We ran r2SCAN+SOC on Ba₃Ge₃Pb₂SbSr₃ [C2] and found that its volume per atom is 34.8 Å³/atom.
When Ir₂Sc₄Tl [R-3m] is calculated with r2SCAN, the volume per atom is 20.2 Å³/atom.
When LaNiO₃ [R-3c] ((0001) plane strained biaxially by +3%) is calculated with r2SCAN+SOC, the volume per atom is 11.5 Å³/atom. Measurements on unstrained LaNiO3 (R-3c) find a volume of 11.25 Å³/atom (diffraction).
We ran r2SCAN on ordered Sn₀.₈Ge₀.₂Te [I4] and found that its volume per atom is 31.6 Å³/atom.
We ran PBEsol on Al5P4As [R-3m] and found that its volume per atom is 16.4 Å³/atom.
When Ge₂In₂O₇ [Fd-3m] (-1.2% strain applied along the [110] axis) is calculated with PBEsol, the volume per atom is 10.5 Å³/atom. When unstrained Ge2In2O7 (C2/m) is measured, the volume is 12.73 Å³/atom (300 K, diffraction).
When Ti5MoCo4 [P4/mmm] is calculated with EAM (force field), the volume per atom is 14.7 Å³/atom.
We ran PBEsol on Cd₂N₄NbW [P-6m2] (P = 7.5 GPa) and found that its volume per atom is 11.2 Å³/atom.
When Li2Pb2Se3 [C2/m] is calculated with PET-MAD-S 1.6 (machine-learned potential), the volume per atom is 26.2 Å³/atom.
We ran r2SCAN+D4 on C₂₈H₃₀O₂S₂ [P-1] (P = 1.5 GPa) and found that its volume per atom is 8.5 Å³/atom. When C28H30O2S2 (P-1) at ambient pressure is measured, the volume is 9.95 Å³/atom (293 K, diffraction).
We ran PBEsol on Al₂Sr [P6/mmm] (remark: doubtful) and found that its volume per atom is 25.7 Å³/atom.
We ran r2SCAN on RbBaP [F-43m] and found that its volume per atom is 39.3 Å³/atom.